Simulation summary

Q: What does GGA-PBE give for Nb₅Ir₃ (No. 193)?
A: The mean atomic volume is 17 Å3/atom.

Task: estimate the r²SCAN result for KTaS₃ (No. 186).
Answer: mean atomic volume 26 Å3/atom

Task: estimate the GGA-PBE result for Ca2Sn (Pnma).
Answer: mean atomic volume 32 Å3/atom

Q: What does r2SCAN+U+rVV10 give for CsMnTiBr6 (P3m1)?
A: The mean atomic volume is 35 Å3/atom.

In experiments on Ag2Te (P21/c), the volume is 22.58 Å³/atom (295 K, diffraction).
Q: What does GGA-PBE give for Ag2Te (Cmcm)?
A: The mean atomic volume is 28 Å3/atom.

Task: estimate the GGA-PBE result for Fe₃GaGe₂ (No. 191).
Answer: mean atomic volume 15 Å3/atom

Q: What does r²SCAN give for Li₃(BF₄)F₂ (No. 164)?
A: The mean atomic volume is 11 Å3/atom.

Task: estimate the GGA-PBE result for LaIrB (P213).
Answer: mean atomic volume 18 Å3/atom

Task: estimate the GGA-PBE result for K3CuGe4 (Pmmn).
Answer: mean atomic volume 30 Å3/atom

Task: estimate the r2SCAN+rVV10 result for KBiFe₂O₅ (No. 60).
Answer: mean atomic volume 15 Å3/atom

Task: estimate the r2SCAN+rVV10 result for KYSiSe₄ (No. 19).
Answer: mean atomic volume 28 Å3/atom

Q: What does r²SCAN give for Li₂GdAu₄ (No. 139)?
A: The mean atomic volume is 18 Å3/atom.

Q: What does r2SCANh give for La3BN4 (Cmc21)?
A: The mean atomic volume is 15 Å3/atom.

Q: What does GGA-PBE give for LiTaF₆ (lithium hexafluorotantalate) (No. 225)?
A: The mean atomic volume is 16 Å3/atom.

In the lab, Zr6FeAl2 (P-62m) shows a volume of 20.29 Å³/atom (diffraction).
Q: What does GGA-PBE give for Zr₆FeAl₂ (No. 189)?
A: The mean atomic volume is 20 Å3/atom.

Q: What does r²SCAN give for CdPa2O6 (I41/amd)?
A: The mean atomic volume is 17 Å3/atom.

Task: estimate the r²SCAN result for ordered Hf₀.₅Zr₀.₅Co₂ (No. 216).
Answer: mean atomic volume 14 Å3/atom

Task: estimate the r2SCAN+rVV10 result for BiMgO₂Cl (No. 38).
Answer: mean atomic volume 17 Å3/atom

Q: What does r²SCAN give for YBeAl (P63/mmc)?
A: The mean atomic volume is 19 Å3/atom.

Q: What does r²SCAN give for CaLaF₅ (No. 19) (spin-restricted)?
A: The mean atomic volume is 14 Å3/atom.

Q: What does r²SCAN give for LaCdSn (No. 194)?
A: The mean atomic volume is 28 Å3/atom.

Measurements on LiPd2Sn (Fm-3m) find a volume of 15.36 Å³/atom (diffraction).
Task: estimate the r²SCAN result for LiPd₂Sn (No. 225).
Answer: mean atomic volume 16 Å3/atom

In experiments on TlF (Pma2), the volume is 21.63 Å³/atom (diffraction).
Q: What does GGA-PBE give for TlF (thallium monofluoride) (No. 199)?
A: The mean atomic volume is 20 Å3/atom.

Q: What does GGA-PBE give for ordered Ba₁.₅Ca₀.₅Si (No. 11)?
A: The mean atomic volume is 36 Å3/atom.